First-principles data

formula	symmetry	system	method	remark	result	experimental value
orthorhombic Ta$_{2}$RbO$_{5}$	Cmmm	-	WC	-	electronic DOS in a window of about ±0.4 eV centered on the Fermi energy 0.178 states/eV per atom	-
orthorhombic NiPtCoFe	Pmmm	-	PET-OMat-S (machine-learned potential)	-	mean atomic volume 12.4 Å^3/atom	-
monoclinic Rb$_{2}$TeO$_{3}$	C2/m	-2% biaxial strain in the (010) plane	DFT (PBEsol)	-	mean atomic volume 22.5 Å^3/atom	unstrained Rb2TeO3 (C2/m): volume 22.73 Å³/atom (diffraction)
Bi$_{2}$SeTe$_{2}$	-	2D sheet	HSEsol	-	calculated band-gap energy 1.33 eV	-
cubic Ru$_{2}$NbTi	Fm$\bar{3}$m	at 15 GPa	DFT (r2SCAN)	without LO-TO splitting	highest optical phonon frequency at Γ 240 1/cm	-
hcp Ag	P6$_{3}$/mmc	-1.2% biaxial strain in the (0001) plane	DFT (PBE)	-	lattice parameter along the a axis 2.896 angstrom; cell length c 4.850 angstrom; density ρ 10.17 g/cc; mean nearest-neighbor separation 2.896 angstrom; minimum first-shell distance around Ag 2.896 angstrom; longest Ag bond length in the first coordination shell 2.945 angstrom	unstrained Ag (P63/mmc): a = 2.93, c = 4.79 Å (diffraction); unstrained Ag (phase not stated): density 10.5 g/cm³ (293 K, cubic)
tetragonal Ti$_{2}$SrBaO$_{6}$	P4mm	+2% biaxial strain in the (110) plane, other dimensions held	DFT (PBEsol)	-	calculated band-gap energy 1.79 eV	Ba0.5Sr0.5TiO3 (alloy, Pm-3m): optical gap 3.96 eV (film)
MnFe2Pt	P3m1	-	WC	-	electronic DOS in a window of about ±0.2 eV centered on the Fermi energy 1.258 states/eV per atom; ⟨v$_{F}$⟩ 2.648 10⁵ m/s; spin polarisation in the vicinity of the Fermi level -16.69 %; maximum local spin moment 2.643 μB	-